According to WC, a trigonal AuInBi(11-20) slab in P3m1 (7.0 Å film) (remark: doubtful: it includes the strain energy of another functional's geometry) has a surface energy σ of 0.66 J/m². According to r²SCAN, hexagonal MgCdZnS3 in P6_3mc has a CBM effective mass of 0.20 m0. According to r²SCAN, orthorhombic TiCu2Ni3 in Imm2 has a bulk modulus of 190 GPa. At the r²SCAN+rVV10 level, monoclinic nickel phosphorus triselenide (NiPSe3) in C2/m (remark: not the ground state) shows a mean interlayer spacing ⟨d⟩ of 6.604 Å. At the PET-OMat-S (machine-learned potential) level, a tetragonal Ir3Co4Pt(1 1 0) slab in P4mm (5.6 Å film) shows a surface energy σ of 2.48 J/m². According to PET-OMat-S (machine-learned potential), the neutral Au self-interstitial (Au(i)) in orthorhombic Sr2AuZn3 in Fmmm (36-atom cell, from the pure elements) has a formation energy of -0.02 eV. According to GGA-PBEsol, a Bi substitutional on As (Bi(As)) in trigonal molybdenum monoarsenide (MoAs) in P3m1 (1 in 18) has a density of states N(E) averaged over approximately E_F ± 0.4 eV of 0.485 states/eV per atom. According to r²SCAN+SOC, a Sn substitutional on Al (Sn(Al)) (site 4 of 6) in trigonal AgCu3Al6 in P3m1 (1 in 24) has a density of states N(E) averaged over approximately E_F ± 0.4 eV of 0.254 states/eV per atom. According to r²SCAN, a rhombohedral CoRhF6(11-20) slab in R-3 (5.0 Å film) has a maximum local spin moment of 2.968 μ_B. According to LDA, trigonal CsRbPtC2 in P3m1 (remark: doubtful: it includes the strain energy of another functional's geometry) has a formation energy per atom of -0.01 eV/atom. When Li2SnS3 (C2/c) is measured, the volume is 18.06 Å³/atom (296 K, diffraction). At the r²SCAN level, monoclinic Li2SnS3 in Cc shows a cell volume per atom of 22.1 Å³/atom. According to HSE, a Sn substitutional on Bi (Sn(Bi)) (site 1 of 2) in monoclinic Sc4AsSbBi2 in P2/m (1 in 8) (remark: doubtful: it includes the strain energy of another functional's geometry) has a substitution energy of 0.88 eV. At the r²SCAN+rVV10 level, a Bi substitutional on Sn (Bi(Sn)) in trigonal SrSnGe in P3m1 (1 in 9) (remark: doubtful) shows a substitution energy of 0.66 eV. According to r²SCAN, the (10-10) surface of Y3RuGa3Ge2 in P-62m (6.0 Å film) has a density of states N(E) averaged over approximately E_F ± 0.2 eV of 0.592 states/eV per atom. At the HSEsol level, a monoclinic Mg2AgInS4(0 1 0) slab in Cm (6.1 Å film) shows a conduction band minimum below the vacuum level of 3.98 eV. According to r²SCAN, monoclinic Th4PNAs2O2 in Pm (remark: doubtful: this method may have relaxed the cell to another structure than the given one) has a cell volume per atom of 22.6 Å³/atom. According to HISS, a neutral Mo-on-Ti antisite defect (Mo(Ti)) in tetragonal TiMo7 in P4/mmm (32-atom cell) has a density of states N(E) averaged over approximately E_F ± 0.4 eV of 0.386 states/eV per atom. According to LDA, Pt3Ni in Pmmm has a density of states N(E) averaged over approximately E_F ± 0.2 eV of 1.908 states/eV per atom, a mean magnitude of the group velocity on the Fermi surface of 2.632 10⁵ m/s, a spin polarization around the Fermi energy of -22.71 % and a maximum local spin moment of 0.555 μ_B. According to HSE, a hexagonal MoRu2(0001) slab in P6_3/mmc (19.6 Å film) has an electron work function of 4.48 eV. At the MN15 level, a Ga substitutional on In (Ga(In)) in monoclinic Sc2InN3 in P2/m (1 in 4) shows a calculated largest gap near E_F of 3.468 eV and a calculated E_gap (HOMO-LUMO) of 3.468 eV. According to GGA-PBEsol, a (0001) film of Mg4PdAu2 (about 15 Å thick (on the ordered crystal's own axes)) has a unit-cell parameter a of 4.515 Å, an avg. NN distance r_NN of 2.743 Å and a distance between the outermost atomic planes of 12.75 Å. According to r²SCAN, Hf2W2C3 in P-1 has a cell volume per atom of 12.6 Å³/atom. At the r²SCAN level, a P substitutional on C (P(C)) in hexagonal Hf2ZnC in P6_3/mmc (1 in 8) shows a density of states N(E) averaged over approximately E_F ± 0.4 eV of 0.522 states/eV per atom. At the vdW-DF-C09 level, tetragonal Ga2SiTe in I-42d shows a cell volume per atom of 26.2 Å³/atom. At the r²SCAN+D3(BJ) level, Sc substituting for Hf in HfSn3S7Te in P3m1 (1 in 4) shows a unit-cell parameter a of 3.699 Å, a c lattice constant of 23.97 Å, an avg. dopant–NN distance (6 neighbors) of 2.581 Å and a change in cell volume per atom of -1.212 %. At the r²SCAN level, zeta′-Au5Sn shows a reflectivity R(λ = 589 nm) of 71.99 %, a n(589 nm) of 1.707, an extinction coefficient at 589 nm of 4.129 and an extinction coefficient at 193 nm of 1.685. At the PBEsol+DMFT level, BaRuIrAs2 in I-4m2 shows a largest paramagnetic-state d-shell local moment at long times of 0.044 μ_B, a largest instantaneous d-shell moment m_inst of 1.458 μ_B and a QP mass enhancement of 1.044. At the PET-OMAD-S (machine-learned potential) level, trigonal Zr2TiSe6 in P-31m (remark: doubtful: it includes the strain energy of another functional's geometry) shows a formation energy per atom of -1.26 eV/atom. Measurements on InTaO4 (P2/c) find a = 4.826, b = 5.775, c = 5.155 Å (wolframite, powder XRD, on the paper's own axes). According to HSE, wolframite InTaO4 in P2/c has a unit-cell parameter a of 4.840 Å, a lattice constant b of 5.803 Å and a c lattice constant of 5.168 Å. According to r²SCAN, a rutile tin dioxide(1 0 1) slab in P4_2/mnm (8.0 Å film) has a surface energy σ of 1.75 J/m². According to r²SCAN, a tetragonal VNbO4(0 0 1) slab in I4_1/a (12.6 Å film) has an avg. NN distance r_NN of 1.899 Å, a z_max − z_min of the slab's atomic positions of 12.45 Å and a smallest interatomic separation of 1.869 Å. According to vdW-DF3-opt1, the (11-20) surface of TiSi2C3 in P3m1 (6.3 Å film) has a conduction band minimum below the vacuum level of 4.10 eV.